Calculated properties

r2SCAN gives ZrRuSi [P-62m] (uniaxially strained by +3% along [11-20]) a lattice parameter a of 6.705 angstrom, a cell parameter along the c axis of 3.655 angstrom, a density of 7.585 g/cm3, an average nearest-neighbor distance of 2.576 angstrom, a shortest Zr–X distance (X in the first shell) of 2.726 angstrom and a longest Zr bond length in the first coordination shell of 3.072 angstrom. When unstrained ZrRuSi (P-62m) is measured, a = 6.684, c = 3.672 Å.

r2SCAN gives ordered Mg$_2$Sc$_3$Hf$_{0.5}$Zr$_{0.5}$ [I4/mmm] ((001) in-plane biaxial strain of +2%) a lattice parameter a of 4.704 angstrom, a cell parameter along the c axis of 25.82 angstrom, a density of 3.701 g/cm3, an average nearest-neighbor distance of 3.170 angstrom, a shortest Mg–X distance (X in the first shell) of 3.176 angstrom and a longest Mg bond length in the first coordination shell of 3.326 angstrom.

PBEsol gives MnAl [P4/mmm] a lattice parameter a of 2.732 angstrom, a cell parameter along the c axis of 3.415 angstrom, a density of 5.335 g/cm3, an average nearest-neighbor distance of 2.579 angstrom, a shortest Mn–X distance (X in the first shell) of 2.579 angstrom and a longest Mn bond length in the first coordination shell of 2.732 angstrom. Measurements on it find a = 2.77, c = 3.54 Å (τ, tetragonally distorted CsCl type). Measurements on MnAl (τ (L1_0), P4/mmm) find a density of 5.2 g/cm³.

r2SCAN gives TaW$_6$Mo [P4/mmm] a lattice parameter a of 4.492 angstrom, a cell parameter along the c axis of 6.374 angstrom, a density of 17.82 g/cm3 and an average nearest-neighbor distance of 2.749 angstrom.

r2SCAN gives tin (Sn) [P6/mmm] a lattice parameter a of 3.227 angstrom, a cell parameter along the c axis of 3.045 angstrom, a density of 7.177 g/cm3 and an average nearest-neighbor distance of 3.045 angstrom. In experiments on Sn (white, tetragonal, I41/amd), the density is 7.31 g/cm³ (298 K).

r2SCAN predicts that YTi2S4I [P4/mmm] (-1% biaxial strain in the (001) plane) has a lattice parameter a of 4.644 angstrom, a cell parameter along the c axis of 9.445 angstrom, a density of 3.585 g/cm3, an average nearest-neighbor distance of 2.457 angstrom, a shortest I–X distance (X in the first shell) of 2.750 angstrom and a longest I bond length in the first coordination shell of 2.750 angstrom.

r2SCAN gives Nb12InAl3 [Pmmm] a lattice parameter a of 5.203 angstrom, a b-axis lattice constant of 5.236 angstrom, a cell parameter along the c axis of 10.39 angstrom, a density of 7.686 g/cm3, an average nearest-neighbor distance of 2.617 angstrom and a shortest Nb–X distance (X in the first shell) of 2.485 angstrom.

HSE06 gives iron antimonate (FeSbO$_4$) [I4$_1$md] ((001) in-plane biaxial strain of +2.4%) a lattice parameter a of 6.700 angstrom, a cell parameter along the c axis of 6.070 angstrom, a density of 5.888 g/cm3, an average nearest-neighbor distance of 1.970 angstrom, a shortest Fe–X distance (X in the first shell) of 1.977 angstrom and a longest Fe bond length in the first coordination shell of 2.067 angstrom. When unstrained FeSbO4 (rutile, P42/mnm) is measured, the density is 6 g/cm³ (powder).

r2SCAN gives RuCu$_3$Al$_3$ [R3m] (uniaxially strained by -1% along [11-20]) a lattice parameter a of 2.768 angstrom, a cell parameter along the c axis of 42.56 angstrom, a density of 6.631 g/cm3, an average nearest-neighbor distance of 2.556 angstrom, a shortest Ru–X distance (X in the first shell) of 2.559 angstrom and a longest Ru bond length in the first coordination shell of 2.768 angstrom.

rVV10 gives C$_6$F$_8$O$_4$ [P-1] (under an applied pressure of 1.5 GPa) a lattice parameter a of 4.322 angstrom, a cell parameter along the c axis of 9.461 angstrom, a density of 2.452 g/cm3, an average nearest-neighbor distance of 1.318 angstrom, a shortest C–X distance (X in the first shell) of 1.204 angstrom and a longest C bond length in the first coordination shell of 1.482 angstrom.

r2SCAN gives Mg$_3$Y$_3$PtCu$_2$ [P-62m] (under an applied pressure of 2 GPa) a lattice parameter a of 7.283 angstrom, a cell parameter along the c axis of 4.084 angstrom, a density of 5.858 g/cm3, an average nearest-neighbor distance of 2.821 angstrom, a shortest Mg–X distance (X in the first shell) of 2.702 angstrom and a longest Mg bond length in the first coordination shell of 3.304 angstrom.

HSE06 predicts that PbHg$_2$ZnTe$_4$ [R3m] has a lattice parameter a of 4.570 angstrom, a cell parameter along the c axis of 48.29 angstrom, a density of 6.755 g/cm3 and an average nearest-neighbor distance of 2.821 angstrom.